| crystal | symmetry | case | experiment | functional | calculated band gap [eV] |
|---|---|---|---|---|---|
| SiWO5 | I4mm | - | - | HSE06@PBE | 3.6 |
| TiSiO4 | Cmmm | lattice fixed to that of SnSiO4 | - | DFT-PBEsol | 1.0 |
| ordered CdS0.4Se0.2Te0.4 | R3m | ε_[0001] = -0.75%, uniaxial | - | DFT-HSE06 | 0.9 |
| CaH2GeO4 | I-42d | - | - | DFT (LDA) | 4.3 |
| Ta2O5 | C2/m | ε_[010] = +1.6%, uniaxial | unstrained Ta2O5 (Amm2): band gap 4.0 eV (powder, diffuse reflectance) | HSE06@PBE | 4.9 |
| ordered Hf0.75Ti0.25S2 | Cmmm | - | - | DFT-PBEsol | 0.0 |
| AlGa5P6 | P3m1 | sheared by +4.5% between the [0001] and [1-100] axes | - | HSE06@PBE | 1.9 |
| ReW7 | C2/m | - | - | DFT (LDA) | 0.0 |
| FeLiNa2F6 | P-3m1 | - | - | AM05 | 1.3 |
| Si5C3Ge2 | P3m1 | - | - | SCAN | 0.0 |
| ZnCoAsBr | R3m | biaxially strained by +2.4% in the (0001) plane, cell otherwise fixed | - | DFT-PBEsol | 0.0 |
| Cd2AsCl | P3m1 | +1% uniaxial strain along [0001] | - | MS2 | 0.0 |
| PdFeSi4 | R-3m | -1.5% equibiaxial strain in (0001) | - | DFT-PBEsol | 0.0 |
| alpha-CaF2 | - | ε_[110] = +1.5%, uniaxial | unstrained CaF2 (Fm-3m): band gap 12.1 eV (bulk) | PBE+D3(BJ) | 7.2 |
| ordered InSe0.25S0.75 | P3m1 | - | - | revPBE+D3(BJ) | 0.8 |
| InCuAu2 | P4/mmm | +2% equibiaxial strain in (001) | - | DFT-PBE | 0.0 |
| BiSbSe2Te | R3m | -1.2% equibiaxial strain in (0001) | unstrained BiSbSe2Te (alloy, R-3m): band gap 0.16 eV (300 K, onset of infrared transmittance) | PBE+D3 | 0.4 |
| Ruddlesden-Popper Sr2SnO4 | I4/mmm | - | Sr2SnO4 (Cmce): optical gap 4.6 eV (roughly, at an unstated temperature, by optical absorption) | PBEsol+D3 | 2.7 |
| TiZrHfN3 | Imm2 | +1.5% equibiaxial strain in (001) | - | DFT-PBE | 0.0 |
| ordered W0.5Mo0.5Te2 | - | 2D sheet, ε = +6% along the shortest lattice translation, zero transverse strain | - | HSE03 | 1.1 |
| MgNiH2 | P4/mmm | +3% biaxial strain in the (001) plane | - | DFT-PBE | 0.0 |
| ordered Ga0.625Al0.375P0.5As0.5 | P1 | lattice fixed to that of In5Al3P4As4 | - | RPBE | 0.6 |
| TiSnPb2O6 | P4mm | relaxed from the Cm phase | - | DFT-r2SCAN | 2.7 |
| cubic Cs3Sb | Fm-3m | -3% uniaxial strain along [110], other dimensions held | unstrained Cs3Sb (DO3, Fm-3m): band gap 1.6 eV | HSE06@PBE | 1.3 |